Computed values

We ran B3LYP on cubic barium stannate and found that its calculated electronic band gap is 2.4 eV. As measured, it has a band gap of 3.0 eV.
We ran r2SCANh on monoclinic H3PO4 (phosphoric acid) in P21/c and found that its calculated electronic band gap is 7.7 eV.
When LaRhO3 in Pnma is calculated with SCAN, the unit-cell edge length a is 5.718 Å, the b lattice parameter is 7.891 Å and the c lattice constant is 5.522 Å. Measurements on it find a = 5.7, b = 7.897, c = 5.524 Å (294 K, diffraction, on the paper's own axes).
We ran revTPSS on BaCrO4 in Pnma and found that its unit-cell edge length a is 9.120 Å, its b lattice parameter is 5.526 Å and its c lattice constant is 7.349 Å. When it is measured, a = 9.103, b = 5.526, c = 7.337 Å (diffraction, on the paper's own axes).
We ran PBEsol on pyrite-type ruthenium diselenide and found that its ΔEf is -0.5 eV/atom. In the lab, RuSe2 (Pa-3) shows a formation enthalpy of -175.3 kJ/mol (298 K).
When tetragonal VMoO5 (vanadyl molybdate) in P4/n is calculated with r²SCAN, the unit-cell edge length a is 6.592 Å and the c lattice constant is 4.332 Å. As measured, it has a = 6.608, c = 4.265 Å.
We ran r2SCAN0 on antifluorite magnesium stannide in Fm-3m and found that its calculated Eg (direct) is 3.00 eV. Experiment gives Mg2Sn (Fm-3m) a smallest direct gap of 1.2 eV.
We ran PBEsol on manganese orthosilicate olivine and found that its unit-cell edge length a is 10.439 Å, its b lattice parameter is 6.209 Å and its c lattice constant is 4.876 Å. When it is measured, a = 10.601 Å (polycrystal, X-ray diffraction, on the paper's own axes).